DFT results

crystal	symmetry	system	functional	result	measured
MgHfIrAl	F-43m, cubic	-	PET-OMAD-S (machine-learned potential)	highest zone-centre vibration of the computed cell 357.7 cm⁻¹	-
Fe3GaSi2	P6/mmm	+0.8% biaxial strain in the (0001) plane	PET-OMat-S (machine-learned potential)	highest zone-centre vibration of the computed cell 444.1 cm⁻¹; energy relative to the unstrained cell 2.387 meV/atom; mean in-plane stress, positive in tension 3.427 GPa	-
CdMg2SSe2	Imm2, orthorhombic	-	PET-MAD-S 1.6+D3(BJ) (machine-learned potential)	highest zone-centre vibration of the computed cell 352.1 cm⁻¹	-
Ca2SnS3	C2/c, monoclinic	in the Sr2SnS3 lattice	DFT (PBEsol)	highest zone-centre vibration of the computed cell 219.0 cm⁻¹	-
CeNiGe3	Fmm2, orthorhombic	-	MACE-MPA-0 (machine-learned potential)	highest zone-centre vibration of the computed cell 269.3 cm⁻¹	-
ordered In0.625Al0.125Ga0.25N	Cm, monoclinic	-	DFT (r2SCAN)	highest zone-centre vibration of the computed cell 691.1 cm⁻¹; energy of mixing from In5Al3N8 and In5Ga3N8 in the Cm structure 1.641 meV/atom	-
orthorhombic GeTe	-	-	DFT-LDA	highest zone-centre vibration of the computed cell 183.6 cm⁻¹	-
CrCo3	Pm-3m	-	PET-OMat-S (machine-learned potential)	highest zone-centre vibration of the computed cell 296.6 cm⁻¹	-
La4Sc2O9	Cm, monoclinic	-	DFT (PBEsol)	highest zone-centre vibration of the computed cell 599.0 cm⁻¹	-
Ti6SeO5	P-62m, hexagonal	-	DFT (r2SCAN)	highest zone-centre vibration of the computed cell 485.8 cm⁻¹; energy of mixing from TiO and TiSe in the P-6m2 structure 246.9 meV/atom	-
Sc2O3	R-3c, rhombohedral	-	MACE-MPA-0 (machine-learned potential)	highest zone-centre vibration of the computed cell 613.8 cm⁻¹	-
ordered Sn0.25Si0.5Ge0.25	Cm, monoclinic	-	GFN1-xTB (tight binding)	highest zone-centre vibration of the computed cell 437.7 cm⁻¹; energy of mixing from SnSi3 and SnGe3 in the Cm structure -91.21 meV/atom	-
HgZn2STe2	I-4m2, tetragonal	-	PET-MAD-S 1.6 (machine-learned potential)	highest zone-centre vibration of the computed cell 254.6 cm⁻¹	-
SbNbO4	I41/a, tetragonal	-	DFT (r2SCAN)	highest zone-centre vibration of the computed cell 763.5 cm⁻¹	-
Cd6Se3TeS2	P31m, trigonal	-	SG4	highest zone-centre vibration of the computed cell 275.0 cm⁻¹; energy of mixing from Cd2SeTe and Cd2SeS in the P3m1 structure -4.126 meV/atom	-
CuHg2GaSe3S	P1	-	DFT (r2SCAN)	highest zone-centre vibration of the computed cell 321.0 cm⁻¹; energy of mixing from CuHg2GaSe4 and CuHg2GaS4 in the I-4 structure 2.206 meV/atom	-
TiAl3	P-1, triclinic	-	MEAM (force field)	highest zone-centre vibration of the computed cell 376.0 cm⁻¹	-
ordered Si0.5Sn0.375Ge0.125	P1, triclinic	-	PET-OMAD-S (machine-learned potential)	highest zone-centre vibration of the computed cell 469.4 cm⁻¹; energy of mixing from SiGe and SiSn in the C2/c structure 12.58 meV/atom	-
ordered IrPTe0.25S0.75	R3, rhombohedral	-	hybrid DFT (HSE06)	highest zone-centre vibration of the computed cell 462.3 cm⁻¹; energy of mixing from IrPTe and IrPS in the P213 structure 77.71 meV/atom	-
K5RbOTe2	I4mm	-	DFT (r2SCAN)	highest zone-centre vibration of the computed cell 333.1 cm⁻¹; energy of mixing from Rb6OTe2 and K6OTe2 in the Fm-3m structure 2.531 meV/atom	-
YBiV2O8	I-4m2, tetragonal	-	DFT (r2SCAN)	highest zone-centre vibration of the computed cell 894.2 cm⁻¹; energy of mixing from YVO4 and BiVO4 in the I41/amd structure 4.875 meV/atom	-
ordered Zr0.5Ti1.5N	Amm2, orthorhombic	-	PET-MAD-S 1.6 (machine-learned potential)	highest zone-centre vibration of the computed cell 603.4 cm⁻¹; energy of mixing from Zr2N and Ti2N in the Pnnm structure 44.86 meV/atom	-
Tl3VSe3S	R3m, rhombohedral	-	DFT (r2SCAN)	highest zone-centre vibration of the computed cell 466.4 cm⁻¹; energy of mixing from Tl3VS4 and Tl3VSe4 in the I-43m structure -1.297 meV/atom	-
CaCoOS	Cmc21, orthorhombic	+1.5% shear, axes [010] and [100]	DFT (r2SCAN)	highest zone-centre vibration of the computed cell 646.1 cm⁻¹; largest spin moment on one atom 2.253 μB; energy relative to the unstrained cell 0.459 meV/atom; shear stress 0.590 GPa	unstrained CaCoOS (P63mc): ordered moment = 2.72 μB (for Co, 8 K, neutron powder diffraction)
Nb3CuAg	I4mm, tetragonal	-	PET-OMat-S (machine-learned potential)	highest zone-centre vibration of the computed cell 237.6 cm⁻¹; energy of mixing from Nb3Cu2 and Nb3Ag2 in the I4/mmm structure 8.427 meV/atom	-
BeCdZnS3	Cm, monoclinic	-	DFT (PBEsol)	highest zone-centre vibration of the computed cell 591.6 cm⁻¹	-
ScNbO4	P21/c, monoclinic	-	hybrid DFT (HSE06)	highest zone-centre vibration of the computed cell 852.5 cm⁻¹	-
B3P2Sb	Imm2, orthorhombic	-	DFT (r2SCAN)	highest zone-centre vibration of the computed cell 787.0 cm⁻¹	-
Na3Ir3SeS5	Cm	-	DFT (r2SCAN)	highest zone-centre vibration of the computed cell 354.4 cm⁻¹; energy of mixing from NaIrS2 and NaIrSe2 in the R-3m structure 6.161 meV/atom	-
V2O5	P-1, triclinic	under 12 GPa	HISS	highest zone-centre vibration of the computed cell 1100 cm⁻¹	-
CaMgC2N4	P2/m, monoclinic	-	DFT (PBEsol)	highest zone-centre vibration of the computed cell 2109 cm⁻¹; energy of mixing from MgCN2 and CaCN2 in the R-3m structure 24.24 meV/atom	-
ordered ZnTe0.5S0.5	P1, triclinic	-	rVV10	highest zone-centre vibration of the computed cell 307.7 cm⁻¹; energy of mixing from ZnTe and ZnS in the R-3m structure 20.03 meV/atom	-